| Formula | Space group | System | Theory | Remark | Result | lab value |
|---|---|---|---|---|---|---|
| O$_{2}$SbSc$_{6}$Ta | Fm$\bar{3}$m, cubic | - | HSE12s | - | density of states within about 0.2 eV of the Fermi level 1.054 states/eV per atom; shear modulus (Hill average) 37.13 GPa; Young's modulus (Hill average) 100.1 GPa; elastic constant C11 145.1 GPa; elastic constant C12 92.24 GPa; elastic constant C44 46.63 GPa | - |
| Ba$_{2}$O$_{5}$Y$_{2}$ | C2/m, monoclinic | - | DFT (PBEsol) | - | static dielectric constant 17.4 | - |
| As$_{2}$B$_{4}$PSb | R3m, rhombohedral | +0.5% (11$\bar{2}$0) biaxial strain | DFT (PBEsol) | - | volume 14.2 Å³/atom | - |
| Al$_{3}$AuPd$_{2}$ | P4/mmm, tetragonal | - | r2SCAN meta-GGA | - | phonon-limited resistivity at 300 K 9.0 μΩ cm | - |
| Cl$_{3}$Te | Cm, monoclinic | - | HISS+SOC | - | calculated smallest direct gap 3.848 eV | - |
| ordered Fe$_{3}$Sn$_{0.5}$Ge$_{0.5}$ | P4/mmm, tetragonal | - | HSE06 hybrid DFT | - | net magnetic moment 2.15 μB/atom | - |
| Ag$_{2}$Ga$_{2}$La | I4/mmm, tetragonal | - | SOGGA | - | density of states within about 0.2 eV of the Fermi level 0.557 states/eV per atom | - |
| Ca$_{4}$Cd | I4/m, tetragonal | - | HSE06 hybrid DFT | - | formation energy -0.13 eV/atom | - |
| AgBa$_{2}$Cu$_{3}$O$_{4}$ | C2/m, monoclinic | 1.5 GPa | PET-OMat-S (machine-learned potential) | without LO-TO splitting | highest zone-center phonon frequency 608 cm-1 | - |
| BaSrCaB₂O₆ | Cm | - | SevenNet-0 (machine-learned potential) | - | formation energy -2.90 eV/atom | - |
| I$_{2}$KTl | R3m, rhombohedral | - | r²SCAN+SOC | - | hole mass (harmonic mean over directions) 1.484 m_e | - |
| PbCd3SSe3 | Pmm2 | - | DFT (PBEsol) | without LO-TO splitting | highest zone-center phonon frequency 254 cm-1 | - |
| ordered Zr$_{2.5}$Ti$_{0.5}$Sn | I4/mmm, tetragonal | strained +1.5% in shear between [001] and [110] | PET-OMat-S (machine-learned potential) | without LO-TO splitting | highest zone-center phonon frequency 200 cm-1 | - |
| AlHNaSb | P6$_{3}$mc, hexagonal | - | DFT (PBEsol) | - | lowest optical phonon at the zone centre (negative if imaginary) 42.47 cm⁻¹; mean electronic relative permittivity 7.941; long-wavelength refractive index (mean over directions) 2.818; birefringence (extraordinary less ordinary index) -0.703 | - |
| CGe$_{2}$Sn$_{3}$ | I$\bar{4}$m2, tetragonal | - | r2SCAN meta-GGA | - | volume 24.1 Å³/atom | - |
| C$_{3}$Hf$_{2}$Ti | I4/mmm, tetragonal | with the lattice vectors of Hf$_{2}$ZrC$_{3}$ | r2SCAN meta-GGA | - | resistivity from phonons at 300 K (in the basal plane) 36.18 μΩ cm; resistivity from phonons at 300 K (along c) 32.36 μΩ cm; electron-phonon coupling constant λ 0.369; electrons' mean free path at 300 K 9.587 nm | - |
| ScGaAl2N4 | P-42m | -1.5% uniaxial strain along [001] | MACE-MPA-0 (machine-learned potential) | - | volume 11.8 Å³/atom | - |
| ordered Sc$_{0.8}$Ga$_{0.2}$N | R$\bar{3}$m, rhombohedral | - | PET-MAD-S 1.6 (machine-learned potential) | - | formation energy -1.82 eV/atom | - |
| SrYAl4 | F-43m | -0.5% biaxial strain in the (110) plane | HSE06 hybrid DFT | - | calculated band gap 0.00 eV | - |
| AlAs$_{3}$Ga$_{3}$N | Pm, monoclinic | - | DFT (PBEsol) | - | formation energy -0.30 eV/atom | - |
| ordered GaP$_{0.4}$Sb$_{0.6}$ | Imm2, orthorhombic | - | PET-MAD-S 1.6 (machine-learned potential) | - | lowest optical phonon at the zone centre (negative if imaginary) 55.52 cm⁻¹; mean lattice thermal conductivity at 300 K 19.17 W/(m K); mean lattice thermal conductivity at 300 K with a single isotope of each element 19.67 W/(m K) | - |
| rhombohedral CuO$_{2}$Sc | - | -2.4% [1$\bar{1}$00] uniaxial strain | SevenNet-0 (machine-learned potential) | - | volume 12.9 Å³/atom | unstrained CuO2Sc (R-3m): volume 12.75 Å³/atom (diffraction) |
| GeO$_{6}$Y$_{2}$Zn | R3, rhombohedral | - | HISS+SOC | doubtful | hole mass (harmonic mean over directions) 1.829 m_e | - |
| ordered Sn$_{0.5}$Ge$_{0.25}$Si$_{0.25}$ | Pmm2, orthorhombic | -2.25% [010] uniaxial strain | rMS-RPBEl | - | volume 27.8 Å³/atom | - |